DFT results

We ran r2SCAN+SOC on Cs2ZnMgI2Br4 [I4/mmm] and found that its computed direct gap Eg,dir is 1.640 eV. When Pb2Zn3S2Se3 [R3m] is calculated with r2SCAN+rVV10+SOC, the computed direct gap Eg,dir is 0.845 eV. When Ba3Mg2Cu2As4 [P-3m1] is calculated with hybrid DFT (HSE06), the computed direct gap Eg,dir is 1.222 eV. When Cd3HgS2Te2 [R3m] is calculated with hybrid DFT (HSE06), the computed direct gap Eg,dir is 0.490 eV and the orientationally averaged effective hole mass (harmonic average) is 0.191 mₑ. When sulfur trioxide [P21/c] (+3% shear, axes [001] and [010]) is calculated with HSE06+D3(BJ), the computed direct gap Eg,dir is 7.847 eV, the strain energy per atom is 0.258 meV/atom and the tangential stress is 0.208 GPa. When boron nitride [Fm-3m] is calculated with evGW0@r2SCAN, the computed direct gap Eg,dir is 7.184 eV. In experiments on BN (hexagonal (layered), P63/mmc), the smallest direct gap is 6.42 eV (film, 300 K, photocurrent excitation spectroscopy). We ran HISS on B20 ruthenium monosilicide (uniaxially strained by +1.5% along [001]) and found that its computed direct gap Eg,dir is 1.129 eV, its strain energy per atom is 2.400 meV/atom and its uniaxial stress (+ tensile, − compressive) is 3.926 GPa. As measured, unstrained RuSi (P213) has a band gap of 0.31 eV (activated resistivity). We ran HSEsol on α-Ga2O3 [R-3c] (+1% biaxial strain in the (10-10) plane) and found that its computed direct gap Eg,dir is 4.526 eV. Experiment gives unstrained Ga2O3 (α (corundum), R-3c) a smallest direct gap of 5.3 eV. When AgAl3As2Se2 [P-4m2] is calculated with N12-SX, the computed direct gap Eg,dir is 2.204 eV and the orientationally averaged effective hole mass (harmonic average) is 0.417 mₑ. We ran DFT (r2SCAN) on Co4P4SeS3 [R3] and found that its computed direct gap Eg,dir is 1.638 eV. We ran evGW0@r2SCAN on ScBS3 [C2/m] and found that its computed direct gap Eg,dir is 2.812 eV. We ran DFT (r2SCAN) on magnesium boron nitride [P4/mmm] (+1.2% shear, axes [110] and [001]) and found that its computed direct gap Eg,dir is 0.853 eV. We ran B1WC on zirconium trisulfide [P21/m] and found that its computed direct gap Eg,dir is 2.127 eV. In experiments on it, the smallest direct gap is 2.57 eV (ZrSe3 type, single crystal, E perpendicular to b, optical absorption). We ran hybrid DFT (HSE06) on MgZnIn2F6 [Fm-3m] and found that its computed direct gap Eg,dir is 3.652 eV and its orientationally averaged effective hole mass (harmonic average) is 1.375 mₑ. When B4CO4 [I-4] is calculated with hybrid DFT (HSE06), the computed direct gap Eg,dir is 7.359 eV. We ran hybrid DFT (HSE06) on germanium disulfide [Fdd2] (uniaxially strained by +0.8% along [010]) and found that its computed direct gap Eg,dir is 3.626 eV, its strain energy per atom is 0.309 meV/atom and its uniaxial stress (+ tensile, − compressive) is 0.429 GPa. When chalcopyrite copper indium sulfide [I-42d] (+3% biaxial strain parallel to (001), zero out-of-plane strain) is calculated with evGW0@r2SCAN, the computed direct gap Eg,dir is 0.322 eV. When unstrained CuInS2 (I-42d) is measured, the band gap is 1.39 eV (powder, diffuse reflectance). We ran DFT (PBEsol) on CaGa2Sb2O7 [R32] and found that its computed direct gap Eg,dir is 3.204 eV. When Mg4SSe3 [R3m] is calculated with GW (G₀W₀@r2SCAN), the computed direct gap Eg,dir is 4.469 eV. When In2Al2GaSb4As [Imm2] is calculated with hybrid DFT (HSE06), the computed direct gap Eg,dir is 0.675 eV and the orientationally averaged effective hole mass (harmonic average) is 0.115 mₑ. We ran hybrid DFT (HSE06) on stannite Cu2HgSiTe4 [I-42m] (+1% biaxial strain in the (110) plane) and found that its computed direct gap Eg,dir is 0.796 eV, its strain energy per atom is 1.663 meV/atom and its average in-plane stress (tensile positive) is 0.946 GPa. When Ba3SrZn2As2Sb2 [Pm] is calculated with DFT (LDA), the computed direct gap Eg,dir is 0.344 eV. When half-Heusler HfRhAs [F-43m] is calculated with M08-HX, the computed direct gap Eg,dir is 3.248 eV. We ran rSCAN on strontium carbide [P42/mnm] and found that its computed direct gap Eg,dir is 2.907 eV. When Cd4SeTe3 [Pm] is calculated with TPSSh, the computed direct gap Eg,dir is 1.252 eV. We ran PBE0 on CsMgZnBO3Br2 [R3] and found that its computed direct gap Eg,dir is 6.260 eV, its VRH shear modulus G is 13.25 GPa, its isotropic Young's modulus in the Voigt–Reuss–Hill (VRH) scheme is 35.21 GPa, its C11 is 81.23 GPa, its C12 is 30.82 GPa and its C13 is 20.06 GPa. When Ge4F4I3Br [Cm] is calculated with r2SCAN+rVV10, the computed direct gap Eg,dir is 2.847 eV. When Be2Cd2ZnHgS6 [Cm] (+1.5% shear, axes [100] and [010]) is calculated with hybrid DFT (HSE06), the computed direct gap Eg,dir is 2.354 eV. When In2AlP2As [I-4m2] (at p = 2 GPa) is calculated with SCAN, the computed direct gap Eg,dir is 1.406 eV. When NaScPb2O6 [R3] ((10-10) biaxial strain, ε = +0.5%) is calculated with hybrid DFT (HSE06), the computed direct gap Eg,dir is 1.995 eV. When lithium gallate [I41/amd] is calculated with hybrid DFT (HSE06), the computed direct gap Eg,dir is 5.561 eV. Measurements on LiGaO2 (Pna21) find a band gap of 5.6 eV (powder, optical band gap). We ran HISS on Li2TlGaSe4 [I-4] and found that its computed direct gap Eg,dir is 2.495 eV.